First-principles data

Compound & Symmetry & Case & Functional & Remark & Result & observed \\
\hline
rock-salt GeS & Fm-3m & - & LDA & - & heat of formation -0.4 eV atom⁻¹ & GeS (Pnma): formation enthalpy -69 kJ/mol (298 K) \\
PdNiAuAg & Cm & - & LDA & doubtful: it includes the strain energy of another functional's geometry & heat of formation 0.1 eV atom⁻¹ & - \\
D03 Fe3Ga & Fm-3m & on the lattice of Fe3Si & PBE & - & net magnetic moment μ 1.4 μ_B/atom & - \\
tetragonal tungsten disilicide & I4/mmm, no. 139 & +2.4% strain applied along the [110] axis & PBEsol & - & density of states within about 0.2 eV of the Fermi energy 0.085 states/eV per atom; elastic strain energy 10.74 meV atom⁻¹; axial stress under uniaxial loading (tensile positive) 10.47 GPa & - \\
beta-silicon carbide & - & - & PBE0@PBE & - & theoretical smallest valence-to-conduction band gap at the same k-point 6.393 eV & smallest direct gap 6.0 eV (cubic, 300 K) \\
CuBiH$_4$ & Cmmm, no. 65 & P = 4 GPa & rev-vdW-DF2 & - & D(E$_F$) 0.205 states/eV per atom & - \\
In$_2$AgF$_3$ & P$\bar{3}$m1, no. 164 & - & PBEsol & - & calculated density 6.372 g/cm^3; average nearest-neighbor distance ⟨d$_{NN}$⟩ 2.579 Å; a-axis length 3.959 Å; unit-cell parameter c 7.573 Å; average nearest-neighbor distance at the 6-coordinate In site 2.679 Å & - \\
TaW$_2$MoN$_4$ & P$\bar{3}$m1, no. 164 & -0.8% equibiaxial strain in (0001) & PBEsol & - & density of states within about 0.2 eV of the Fermi energy 0.412 states/eV per atom; elastic strain energy 3.182 meV atom⁻¹; mean in-plane stress σ$_∥$ (positive = tensile) -6.122 GPa & - \\
ZrCl3 & P63/mcm & -3.6% biaxial strain in the (10-10) plane & rev-vdW-DF2 & doubtful: the average over energy may be far from the value at the Fermi level itself, and can even change the other way & density of states within about 0.2 eV of the Fermi energy 0.355 states/eV per atom & - \\
aluminum nitride & - & - & PET-MAD-S 1.6 (machine-learned potential) & - & incompressibility 193 GPa & bulk modulus 207.9 GPa (wurtzite) \\
EuTa$_2$O$_6$ & P4/mmm, no. 123 & -2.4% equibiaxial strain in (001) & PBE & - & a-axis length 3.872 Å; unit-cell parameter c 8.134 Å; calculated density 8.305 g/cm^3; average nearest-neighbor distance ⟨d$_{NN}$⟩ 2.048 Å; d$_{min}$(O–first shell) 1.926 Å; longest O bond length in the first coordination shell 2.141 Å & - \\
CoCl2 & C2/m & - & rVV10 & - & V/N 21 Å3/atom & CoCl2 (R-3m): volume 21.09 Å³/atom (diffraction) \\
Cu$_2$Sb$_2$Te$_5$ & P$\bar{3}$m1, no. 164 & - & LDA & doubtful: it includes the strain energy of another functional's geometry & heat of formation 0.0 eV atom⁻¹ & - \\
LiCdF$_3$ & Pm$\bar{3}$m, no. 221 & - & SevenNet-0 (machine-learned potential) & - & heat of formation -2.1 eV atom⁻¹ & - \\
WC-type MoN & P-6m2 & - & PBEsol & - & calculated density 9.211 g/cm^3; average nearest-neighbor distance ⟨d$_{NN}$⟩ 2.167 Å; a-axis length 2.846 Å; unit-cell parameter c 2.826 Å; minimum distance from Mo to any other atom 2.167 Å & a = 2.87, c = 2.81 Å (Bh); MoN (hexagonal): density 9.2 g/cm³ (298 K) \\
MnCo$_3$ & P4/mmm, no. 123 & +2% biaxial (001) strain at constant perpendicular cell length & MEAM (force field) & - & elastic strain energy 10.19 meV atom⁻¹; mean in-plane stress σ$_∥$ (positive = tensile) 6.964 GPa & - \\